DFT results

Calculations on electrons in GeAsP (space group P2_1) with HSE06 + spin-orbit coupling yield a S at carrier concentration 1e+18 cm⁻³ and T = 900 K of -596 μV K⁻¹, a S at carrier concentration 1e+19 cm⁻³ and T = 900 K of -398 μV K⁻¹, a S at carrier concentration 1e+20 cm⁻³ and T = 900 K of -212 μV K⁻¹ and a S at carrier concentration 1e+21 cm⁻³ and T = 900 K of -87 μV K⁻¹.
With HSE06 + spin-orbit coupling, we obtain for electrons in AgScP2S6 (space group P-31c) a S at carrier concentration 1e+18 cm⁻³ and T = 900 K of -788 μV K⁻¹, a S at carrier concentration 1e+19 cm⁻³ and T = 900 K of -589 μV K⁻¹, a S at carrier concentration 1e+20 cm⁻³ and T = 900 K of -390 μV K⁻¹ and a S at carrier concentration 1e+21 cm⁻³ and T = 900 K of -188 μV K⁻¹.
With r²SCAN, we obtain for Cs2Co3S4 (space group Ibam) an average volume per atom of 25 Å³/atom. Measurements on Cs2Co3S4 (Ibam) find a volume of 24.73 Å³/atom (diffraction).
With r²SCAN, we obtain for SrSiF (space group R-3m) (at 300 K) a median mean free path of heat-carrying phonons of 39 nm, a median group velocity v_g of the heat carriers of 2.8 km s⁻¹ and a median phonon scattering time for heat-carrying modes of 15 ps.